Calculated properties

VSe2 (P-3m1), sheet, 4 layers / rev-vdW-DF2 (remark: not the ground state; doubtful) / work function φ 5.27 eV [experiment: VSe2 (P-3m1): work function 5 eV (film, 1 layer, 300 K, synchrotron photoemission)]
orthorhombic NiGe, (010) slab, 5.2 Å film / DFT (PBEsol) / work function φ 4.57 eV
hafnium zirconium titanium nitride (HfZrTi2N4) (I4/mmm), (100) slab, 6.6 Å film / DFT (PBEsol) / work function φ 2.51 eV
niobium cobalt silicide (Nb4CoSi) (P4/mcc), (101) slab, 5.8 Å film / DFT (PBEsol) / work function φ 4.07 eV
LaPd2Sb2 (P4/nmm), (100) surface, 9.3 Å film / AM05 / work function φ 3.95 eV
Cu3Au-type Cu3Pt, (111) slab, 4.3 Å film / DFT (PBE) / work function φ 5.04 eV
Ti-Ta-Ru-Al compound TiTaRu4Al2 (R-3m), (11-20) slab, 8.6 Å film / DFT (r2SCAN) / work function φ 4.59 eV
titanium oxide (Ti4O5) (I4/m), (100) slab, 10.0 Å film / DFT (LDA) / work function φ 2.76 eV
Zr-Ni compound Zr2Ni (I4/mcm), (101) slab, 4.0 Å film / DFT (PBE) / work function φ 2.87 eV
delafossite CuInO2, (10-10) slab, 5.8 Å film / revPBE+D3(BJ) / work function φ 5.48 eV
molybdenum rhenium sulfide (MoReS4) (Pmma), nanosheet, 2 layers / DFT (PBE) / work function φ 4.43 eV
Zn, (0001) film, about 7 Å thick, with Ag for the outermost Zn / RPBE (remark: doubtful) / work function φ 4.41 eV
CrMoCN (P3m1), (11-20) slab, 8.4 Å film / DFT (r2SCAN) (remark: doubtful) / work function φ 4.22 eV
Ni-Al compound Ni3Al4 (C2/m), (001) slab, 9.0 Å film / RPBE / work function φ 4.07 eV
TaSn2S5Se, point defect v_Se^0 in a sheet, 36-atom cell / DFT (r2SCAN) / work function φ 5.65 eV
hafnium zinc silicide (Hf4ZnSi) (I422), (100) slab, 13.2 Å film / DFT (PBE) / work function φ 3.09 eV